DFT results

| crystal | symmetry | theory | remark | result | expt. |
|---|---|---|---|---|---|
| Ni17Cd6Sn3 | P-3 | DFT (r2SCAN) | the magnetic order is undecided | net moment 0.0 μB per atom | - |
| MoSeS | P-6m2 | DFT (r2SCAN) | - | theoretical band gap 0.7 eV | MoSeS (P3m1): optical gap = 1.78 eV (film, 1 layer, 0 K, photoluminescence of the neutral exciton) |
| Bi4Ti3O12 | Pc | G₀W₀@r2SCAN (with r2SCAN's spin-orbit coupling added) | - | theoretical least direct gap by G0W0 with spin-orbit coupling 4.01 eV; theoretical excess of the least direct gap over the band gap by G0W0 with spin-orbit coupling 0.11 eV | - |
| Fe2NiSi | F-43m | DFT (r2SCAN) | - | net moment 1.4 μB per atom | saturation moment per atom = 1.025 μB (inverse Heusler, Hg2CuTi type, SQUID magnetometry) |